crystal	symmetry	system	method	remark	mean atomic volume [Å3/atom]	experiment
LuTi2Ga4	I4/mmm	+3.6% uniaxial strain along [001]	rMS-RPBEl	-	18	-
tetragonal SnInCuSe₄	I-4, tetragonal	-	PBEsol	-	26	-
WIr2In	P4/mmm	-	PET-MAD-S 1.6 (machine-learned potential)	-	16	-
rhombohedral AlGa₃In₃Sb₇	R3m, rhombohedral	-	PBEsol	-	31	-
Mg4LaZn	P4/mmm	-	HSE06	-	24	-
monoclinic ordered Rb₂Sn₀.₅Ge₁.₅SbBi	Cm, monoclinic	-	HSE06	-	36	-
tetragonal ordered Ta₀.₅Nb₀.₅CoSi	P-4m2, tetragonal	(001) biaxial strain, ε = -0.75%	MACE-MPA-0 (machine-learned potential)	-	15	-
Ti3TeO5	P31m	-	rVV10	-	17	-
orthorhombic ZnMg₂O₃	Cmc2₁, orthorhombic	-	PBEsol	-	12	-
SiGeS4	P21	-	SevenNet-l3i5+D3(BJ) (machine-learned potential)	-	23	-
NaSrInF6	P312	-	PBEsol	-	16	-
La2Ni2GeP	P-6m2	-	HISS	-	20	-
monoclinic ordered InP₀.₃₇₅As₀.₅Sb₀.₁₂₅	Pm, monoclinic	-	PET-OMAD-S (machine-learned potential)	-	28	-
trigonal AlBPSb	P3m1, trigonal	(0001) biaxial strain, ε = +2%	PBEsol+SOC	-	20	-
Ba2ZrFeO6	Fm-3m	-	MS-B86bl	doubtful	13	-
monoclinic Li₄RbCsCl₆	C2/m, monoclinic	-	r2SCAN	-	24	-
BaNiO3	P63mc	-1.5% uniaxial strain along [11-20]	optB88-vdW	doubtful	13	unstrained BaNiO3 (P63mc): volume = 13.20 Å³/atom (diffraction)
tetragonal AgSrSi₃	I4mm, tetragonal	-	r2SCAN+D3(BJ)	-	19	-
hexagonal CuBaGe	P-6m2, hexagonal	-	LDA	-	24	-
hexagonal AlAuTa	P-62m, hexagonal	-	SevenNet-0 (machine-learned potential)	-	17	-
tetragonal GaMoHf	I4mm, tetragonal	-	PET-OMat-S (machine-learned potential)	-	17	-
In5GaAsPSb4	Cm	-	r2SCAN	-	31	-
B8 BaO	-	-	WC	-	20	-
monoclinic Cd₆Se₄TeS	Cm, monoclinic	-	r2SCAN	-	29	-
beta-HgS	F-43m	-1% uniaxial strain along [001]	BLYP	-	29	unstrained HgS (F-43m): volume = 25.05 Å³/atom (diffraction)
trigonal WZr₂N₃	P-3m1, trigonal	-	PET-OMat-S (machine-learned potential)	-	11	-
hexagonal CSi₃	P-6m2, hexagonal	-	r2SCAN	-	15	-
hexagonal IrSb	P6₃/mmc, hexagonal	-	PET-OMAD-S (machine-learned potential)	-	19	-
Ti2WNi	P4/mmm	-	PBEsol	-	14	-
orthorhombic Li₃BrCl₂	Imm2, orthorhombic	-	PBEsol	-	22	-
Mo2Cr3Fe	R-3m	at 4 GPa	r2SCAN	-	12	-
monoclinic MoW₃SO₇	Pm, monoclinic	-	PET-OMAD-S+D3(BJ) (machine-learned potential)	-	12	-